Simulation summary

PET-OMat-S (machine-learned potential) gives Cd2Hg2Se3Te in R3m a volume per atom of 31.8 Å^3/atom.
MEAM (force field) gives Pt₃Cu₄ in No. 160 (at 1.5 GPa) a volume per atom of 13.4 Å^3/atom.
DFT-HSE06 predicts that Al₆NP₄As in No. 156 (at 8 GPa) has a calculated direct gap E_g,dir of 1.083 eV and a median optical excitation energy of 6.221 eV.
PET-OMAD-S (machine-learned potential) gives La₂AgSi₂ in No. 12 a Hill-averaged shear modulus G_H of 41.29 GPa, an aggregate Young's modulus Y (VRH) of 102.8 GPa, a Poisson's ratio ν_H in the Hill approximation of 0.245, a v_L (polycrystal) of 4.383 km s⁻¹, a v_t (polycrystal) of 2.547 km s⁻¹ and a Debye temperature from elastic constants of 295.6 K.
mBEEF predicts that TiCoNi₂ in No. 123 (under biaxial strain of +2% in the (001) plane) has a near-Fermi-level density of states (DOS, window half-width ≈ 0.2 eV) of 0.447 states/eV per atom, a mean Fermi speed of 2.128 10⁵ m/s, a spin polarization near E_F of -88.38 %, a highest spin magnetic moment among all atomic sites of 1.021 Bohr magnetons, an energy difference ΔE with respect to the unstrained lattice of 9.824 meV atom⁻¹ and a mean in-plane stress σ_∥ (positive = tensile) of 6.061 GPa.
MS1 gives LaAuZnBi₂ in No. 156 (remark: doubtful: it includes the strain energy of another functional's geometry) a formation energy from the elements of -0.52 eV/atom.
rev-vdW-DF2 gives ordered Sn₀.₅Si₀.₅C in No. 160 a near-Fermi-level density of states (DOS, window half-width ≈ 0.2 eV) of 0.239 states/eV per atom.
HSE06@PBE predicts that CdZnSnO₄ in No. 51 (-2% strain applied along the [001] axis) has a calculated electronic band gap of 2.15 eV.
DFT-r2SCAN gives V₄Mo₃Ru in No. 123 (remark: doubtful: two programs disagree under PBEsol) a real part of the complex refractive index at 589 nm of 3.774, an imaginary refractive index (589 nm) of 4.114 and an imaginary refractive index (193 nm) of 2.901.
DFT-r2SCAN predicts that Mg₂PbSnTe₄ in No. 10 has a volume per atom of 30.1 Å^3/atom.
PET-OMAD-S (machine-learned potential) gives Sb₂InSn in No. 123 a Hill-averaged shear modulus G_H of 22.02 GPa, an aggregate Young's modulus Y (VRH) of 58.11 GPa, a C11 of 81.09 GPa, a C12 of 61.18 GPa, a C13 of 19.03 GPa and a C33 of 122.6 GPa.
PET-OMat-S (machine-learned potential) gives LaYCo₂CSi₂ in No. 8 (remark: without LO-TO splitting) a highest-frequency Γ mode without LO–TO splitting of 820 1/cm.
mBJ gives B3 MgSe a median optical excitation energy of 7.355 eV.
r²SCAN+rVV10 gives AlSbSe in No. 8 a volumetric mass density of 4.263 g/cm^3, a mean NN distance of 2.506 Å, a cell parameter a of 15.71 Å, a length of lattice vector b of 3.908 Å, a unit-cell edge length c of 6.289 Å and a β angle of the conventional unit cell of 113.3 deg.
DFT (LDA) predicts that HfVSe2Te2 in P-3m1 has a net magnetization of 0.20 Bohr magnetons per atom.
DFT (LDA) gives a two-dimensional structure of ordered PbSe₀.₅Te₀.₅ an electron affinity (EA) of 3.89 eV.
DFT-PBEsol predicts that Ag2CaBr4 in C2/m has a volume per atom of 28.8 Å^3/atom.
DFT-PBEsol predicts that Sc2CuAl3 in P3m1 (on the lattice of Sc2CuGa3) has a near-Fermi-level density of states (DOS, window half-width ≈ 0.2 eV) of 0.443 states/eV per atom, a Hill-averaged shear modulus G_H of 65.94 GPa, an aggregate Young's modulus Y (VRH) of 163.4 GPa, a C11 of 215.6 GPa, a C12 of 89.55 GPa and a C13 of 66.34 GPa.
DFT-HSE06 predicts that ordered Cd₀.₅Zn₀.₅Te in No. 25 has a volume per atom of 32.1 Å^3/atom.
DFT-HSE06 predicts that ordered ScInTe₁.₇₅Se₀.₂₅ in No. 160 (remark: doubtful: the gap is so narrow that the bands may be crossed or inverted) has a calculated electronic band gap of 0.10 eV.
vdW-DF-C09 gives LuBiO2 in R-3m a volume per atom of 17.6 Å^3/atom.
mBJ gives InGaAl2BP5 in Cm a hole conductivity effective mass (directional harmonic mean) of 0.476 m0.
HSEsol gives SrHgIn3 in I4mm (on the lattice of SrCuIn3) a calculated electronic band gap of 0.00 eV.
DFT-r2SCAN predicts that NbWB₂ in No. 1 (ordering with P1 symmetry, 55% of pairs unlike) has a near-Fermi-level density of states (DOS, window half-width ≈ 0.4 eV) of 0.335 states/eV per atom and a configurational energy (Amm2 ordering taken as zero) of 1.701 meV atom⁻¹.
BEEF-vdW predicts that Ti₂FeCoSb₂ in No. 160 has a near-Fermi-level density of states (DOS, window half-width ≈ 0.2 eV) of 0.878 states/eV per atom, a spin polarization near E_F of -61.25 % and a highest spin magnetic moment among all atomic sites of 1.132 Bohr magnetons.
DFT (LDA) gives K₂SI₃Br₃ in No. 42 a calculated electronic band gap of 0.00 eV.
DFT (LDA) gives MgTaCoAu in No. 99 a near-Fermi-level density of states (DOS, window half-width ≈ 0.2 eV) of 0.773 states/eV per atom and a mean Fermi speed of 3.349 10⁵ m/s.
vdW-DF2 predicts that Ag₃Cl₅ in No. 12 (+3% strain applied along the [010] axis) has a volume per atom of 27.2 Å^3/atom.
DFT-PBEsol gives Mg₂Pt₉Ru in No. 123 a volume per atom of 14.8 Å^3/atom.
EAM (force field) predicts that Pt10NiPd in C2/m (remark: doubtful: the cells may differ in a second way, such as a distortion that only some of them made, so their differences needn't come from the stated change) has a configurational energy (Cm ordering taken as zero) of 41.08 meV atom⁻¹.
DFT-HSE06 gives Eu in P63/mmc a v_t (polycrystal) of 1.073 km s⁻¹ and a Debye temperature from elastic constants of 95.98 K. When Eu (Im-3m) is measured, the transverse speed of sound is 1.237 km/s (293 K) and the Debye temperature is 117 K (polycrystal, from elastic constants, ultrasonic pulse technique).
DFT-r2SCAN predicts that Au₄B in No. 166 has a calculated electronic band gap of 0.00 eV.